CrVO4-type gallium phosphate was studied in GW (G0W0 from r²SCAN), where its calculated energy gap equals 6.3 eV. As measured, GaPO4 (P3121) has a band gap of 7.1 eV.

Within PET-OMat-S (machine-learned potential), B7NP6 (I-4m2) is found to have a lowest optical phonon frequency at Γ (imaginary shown as negative) of 34.05 1/cm.

Within LDA, Kr (Fm-3m) is found to have a V/N of 38 Å^3/atom.

actinium oxide (Ac2O3) (P-3m1) ((0001) biaxial strain, ε∥ = -3%, ε⊥ = 0) was studied in HSE06+BSE, where its refractive index at 589 nm including excitonic effects equals 2.196.

Within r2SCAN, ZrSi3C4 (Amm2) (lattice parameters set to TiSi3C4 values) is found to have a Debye temperature from elastic constants of 687.2 K.

Within r2SCAN, SrCa2Sc4O9 (R32) is found to have a V/N of 13 Å^3/atom.

RhPd (I41/amd) (+2% strain applied along the [001] axis) was studied in r2SCAN, where its V/N equals 14 Å^3/atom.

Within SevenNet-l3i5 (machine-learned potential), Ni2GaSnAl (P21/m) is found to have a V/N of 15 Å^3/atom.

Within PBEsol, Eu2O2Se (P-3m1) (+4.5% uniaxial strain along [11-20], other dimensions held) is found to have a DOS within ~0.2 eV of EF of 1.992 states/eV per atom, an electron spin polarization in an energy window around EF of 98.33 %, a highest spin magnetic moment among all atomic sites of 6.129 μB, an energy difference ΔE with respect to the unstrained lattice of 15.48 meV/atom and a uniaxial tensile stress (negative in compression) of 6.010 GPa.

Within PBEsol, AgAsF4 (P4/mmm) is found to have a lowest optical phonon frequency at Γ (imaginary shown as negative) of -240.7 1/cm, a threshold energy for strong absorption (10 per micrometer) of 3.626 eV, a spectral reflectance at 589 nm of 13.26 %, a refractive index n (λ = 589 nm) of 2.145, an extinction coefficient at 589 nm of 0.013 and a refractive index n (λ = 193 nm) of 1.593.

KBaAgHfS4 (P-42c) was studied in PBEsol0, where its calculated energy gap equals 3.2 eV.

Within Hartree-Fock, Na4Y2ScInS8 (C2/m) (+1% biaxial strain in the (100) plane) is found to have a calculated direct band gap of 8.633 eV.

Within LC-ωPBE, Ca2CuF8 (C2/m) is found to have a highest spin magnetic moment among all atomic sites of 0.533 μB.

NiMo8 (I4/mmm) was studied in PET-OMat-S (machine-learned potential), where its C44 equals 52.18 GPa, its Poisson's ratio (Voigt–Reuss–Hill average) equals 0.377, its longitudinal sound speed in the polycrystalline material equals 5.637 km s⁻¹, its vt (polycrystal) equals 2.502 km s⁻¹ and its Debye temperature from elastic constants equals 338.5 K.

Within LDA, RhNiP (P4/nmm) is found to have a V/N of 11 Å^3/atom.

Within MS2, HfTa2VO8 (C222) (at 12 gigapascals) is found to have a DOS within ~0.4 eV of EF of 0.195 states/eV per atom, an electron spin polarization in an energy window around EF of 72.78 % and a highest spin magnetic moment among all atomic sites of 2.263 μB.

NaBaCdBi (P4/nmm) was studied in PBEsol, where its bulk modulus B0 equals 25 GPa.

Sr2NiTaO6 (Fm-3m) was studied in r2SCAN, where its heat of formation equals -2.8 eV/atom.

Within PET-OMAD-S (machine-learned potential), BaSBr (Immm) is found to have a lowest optical phonon frequency at Γ (imaginary shown as negative) of 48.13 1/cm.

Ag6Si (R-3m) was studied in HSE06, where its calculated energy gap equals 0.0 eV.

Within rVV10, C6H9N3S2 (P21) (ε_biax = -3% in the (001) plane) (remark: doubtful) is found to have a CBM effective mass of 2.22 m₀.

RuNiSi (P4/nmm) was studied in HSE06, where its DOS within ~0.2 eV of EF equals 0.168 states/eV per atom, its electron spin polarization in an energy window around EF equals -47.49 % and its highest spin magnetic moment among all atomic sites equals 1.344 μB.

Within SevenNet-l3i5 (machine-learned potential), PdIn2F5 (P4/mmm) is found to have a C11 of 45.00 GPa, a C12 of 9.36 GPa, a C13 of 14.02 GPa, a C33 of 118.1 GPa and a C44 of -54.31 GPa.

Within rev-vdW-DF2, SbGaO3 (P4mm) is found to have a CBM effective mass of 0.37 m₀.